{"compound": "ordered BeSe0.8S0.2", "space_group": "I-4m2, No. 119", "method": "r2SCAN+rVV10", "shear modulus G [GPa]": 59, "Young's modulus (Y) [GPa]": 145}
{"compound": "ordered Mg0.75Cd0.25Po", "space_group": "P-43m, No. 215", "method": "HSE06", "theoretical Eg^dir [eV]": 1.42}
{"compound": "Ga13O6Se9", "space_group": "C2, No. 5", "system": "gap: HSE06, wavelength: 248, period: 100, width: 30, height: 150", "method": "r2SCAN with the gap of HSE06, with independent particles", "n_film(248 nm)": 3.36, "optical constant k of the film at 248 nm": 1.49}
{"compound": "RbAuZn2", "space_group": "R3m, No. 160", "system": "spin-orbit: if heavy", "method": "the Boltzmann equation for a metal (r2SCAN, scaled by Ziman's formula, with PBEsol's spin-orbit correction)", "phonon-limited resistivity at 77 K from the Ziman formula (r2SCAN, including any spin-orbit correction) [uOhm cm]": 3.41}
{"compound": "Cs2WSe2S2", "space_group": "Pnma", "system": "wavelength: 589", "method": "HSE06 with independent particles, at long wavelengths", "HSE06 independent-particle refractive index in the long-wavelength limit": 2.16, "zero-frequency IPA birefringence from the HSE06 band structure": 0.081}
{"compound": "MnFeCo4GaSi", "space_group": "P4/mmm, No. 123", "method": "r2SCAN", "formation energy per atom [eV/atom]": -0.36}
{"compound": "In3AsSe3", "space_group": "Cm", "method": "Boltzmann equation in r2SCAN+rVV10", "coherence fraction κC/(κP + κC) at 300 K from r2SCAN BTE calculations [%]": 2.99, "ratio of κL in the most conductive direction to that in the least conductive at 300 K (Boltzmann transport, r²SCAN)": 2.35, "lowest principal lattice thermal conductivity at 300 K from the phonon Boltzmann equation with r2SCAN force constants [W/(m K)]": 1.47, "mean ratio of phonon line width to phonon frequency at 300 K (DFT-BTE, r2SCAN) [%]": 1.90, "average lattice thermal conductivity at 300 K (r2SCAN+rVV10) [W/(m K)]": 2.3}
{"compound": "MnCrNbO6", "space_group": "P42nm, No. 102", "system": "double counting: following, bands: r2scan, kelvin: 600, wavelength: 633", "method": "r2SCAN+DMFT at 600 K with no U on the anions", "PM-state gap in the DMFT optical-response calculation [eV]": 1.4, "633 nm optical reflectivity within DMFT [%]": 23, "DMFT-calculated linear absorption coefficient for 633 nm light [per μm]": 2.7, "photon energy at which an insulator's DMFT absorption coefficient reaches 5 μm⁻¹ [eV]": 2.2, "α_sol (200 nm insulator film, DMFT) [%]": 35}
{"compound": "Ag4SbPS6", "space_group": "Cm", "method": "TASK", "theoretical direct–fundamental bandgap difference (TASK) [eV]": 0.00}
{"compound": "ZrWCo", "space_group": "Imma", "method": "r2SCAN", "atomic volume [Å^3/atom]": 16.3}
{"compound": "SnGeSi4", "space_group": "R-3m, No. 166", "system": "temperature: 300", "method": "Boltzmann equation in PET-MAD, on a structure that the potential relaxed and DFT didn't", "average lattice thermal conductivity at 300 K from the Boltzmann transport equation with a machine-learned potential [W/(m K)]": 31.22, "maximum directional lattice thermal conductivity κ_lat at T = 300 K (BTE with MLIP force constants) [W/(m K)]": 40.07, "min. principal κL (300 K, BTE, MLIP) [W/(m K)]": 13.53, "κL anisotropy (max/min) at 300 K from the phonon BTE with an ML potential": 2.96, "mean phonon thermal conductivity κph at 300 K for isotopically pure material (Boltzmann transport, machine-learned force field) [W/(m K)]": 34.24, "MLIP-predicted mean relative line width of the phonon modes at 300 K from the Peierls-Boltzmann equation [%]": 0.40}
{"compound": "Sb4O4BrF3", "space_group": "Pm, No. 6", "method": "r2SCAN+rVV10 with the gap of HSE06, with independent particles", "optical constant k of the film at 193 nm": 1.18, "n_film(193 nm)": 2.23}
{"compound": "cubic RuTe2", "system": "temperature: 600, bands: hse06, carriers: holes, doping: 21", "method": "strained cells' stresses (r2SCAN)", "AMSET input longitudinal modulus [GPa]": 234}
{"compound": "MgGeWO6", "space_group": "P42nm, No. 102", "method": "r2SCAN+U", "density [g cm⁻³]": 6.72, "E_hull (compound itself excluded from the hull) [meV atom⁻¹]": 71}
{"compound": "La2Mn3Cu9P7", "space_group": "P-6, No. 174", "method": "r2SCAN", "atomic volume [Å^3/atom]": 14.8, "lab value": "volume = 14.97 Å³/atom (173 K, diffraction)"}
{"compound": "TaON", "space_group": "Pca21", "method": "r2SCANh", "remark": "without LO-TO splitting", "highest-frequency Γ mode without LO–TO splitting [cm^-1]": 890, "lab value": "TaON (P21/c): highest zone-centre phonon = 835 cm⁻¹ (powder, Raman at ambient conditions)"}